compound & symmetry & system & method & remark & volume [Å³ per atom] & experimental value \\
\hline
hexagonal NbTiS$_{4}$ & P-6m2, No. 187 & - & GFN1-xTB (tight binding) & doubtful: it relaxed to a cell whose proportions differ from the given one's by over 8% & 16 & - \\
Pb3H5Br & Cmc21 & at 4.5 GPa & LDA & - & 15 & - \\
trigonal TaSi$_{5}$C$_{6}$ & P3m1, No. 156 & - & GFN1-xTB (tight binding) & - & 12 & - \\
monoclinic SrC$_{2}$N$_{2}$Se$_{2}$ & C2/c, No. 15 & - & SevenNet-l3i5 (machine-learned potential) & - & 22 & - \\
cubic MnPb & Pm-3m, No. 221 & - & PET-OMat-S (machine-learned potential) & - & 22 & - \\
Nb2V2CN3 & Imm2 & -3% uniaxial strain along [001] & PBEsol & - & 10 & - \\
orthorhombic Al$_{3}$PAs$_{2}$ & Imm2, No. 44 & - & PBE & - & 23 & - \\
6H-ZnS & P63mc & -4.5% uniaxial strain along [0001] & LDA & - & 18 & unstrained ZnS (16-layer polytype, P63mc): volume = 19.78 Å³/atom (diffraction) \\
21R-SiC & R3m & -0.8% biaxial strain in the (10-10) plane & PBEsol & - & 10 & unstrained SiC (P3m1): volume = 10.33 Å³/atom (diffraction) \\
cubic Na$_{3}$BaLuSe$_{4}$ & P-43m, No. 215 & +0.5% [001] uniaxial strain & PET-MAD-S 1.6 (machine-learned potential) & - & 33 & - \\
wurtzite GaP & P6$_{3}$mc, No. 186 & biaxially strained by +0.8% in the (10-10) plane & SevenNet-0 (machine-learned potential) & - & 21 & unstrained GaP (F-43m): volume = 20.24 Å³/atom (diffraction) \\
Pb5C3Ge2 & R3m & at 2.5 GPa & PBEsol & - & 22 & - \\